Crystal	Space group	Case	expt.	Method	Remark	Result
LaH2F	P6/mmm	-	-	r2SCAN meta-GGA	-	shear modulus (Hill average) 23.22 GPa; Young's modulus (Hill average) 61.46 GPa; elastic constant C11 107.7 GPa; elastic constant C12 27.78 GPa; elastic constant C13 9.64 GPa
MnTe₂ (manganese ditelluride)	Pa3̄	-	formation enthalpy = -125 kJ/mol, or -0.431 eV per atom (at 298 K, from electromotive forces at 300–450 K)	MACE-MPA-0 (machine-learned potential)	-	formation energy -0.19 eV/atom
CoMnNbSc	P4mm	-	-	DFT (PBEsol)	-	formation energy -0.18 eV/atom
Ge₂Ni₂O₇Sr	Cmcm	-	-	PBE+U	-	volume 14.7 Å³/atom
BSb	-	sheet, +2% biaxial strain in its plane	-	r2SCAN meta-GGA	-	lowest optical phonon at the zone centre (negative if imaginary) 118.2 cm⁻¹
Mn₂P (dimanganese phosphide)	P6̄2m	ferromagnetic order	-	LAK	doubtful: it includes the strain energy of another functional's geometry	formation energy -0.30 eV/atom
AlGa	Cm	shear strain of +2.25% between the [001] and [010] directions	-	DFT (PBEsol)	-	density of states within about 0.2 eV of the Fermi level 0.388 states/eV per atom; energy relative to the unstrained cell 0.764 meV/atom; shear stress 0.608 GPa
BiO₆Pb₂Sc	Amm2	-	-	SevenNet-0+D3(BJ) (machine-learned potential)	-	formation energy -1.69 eV/atom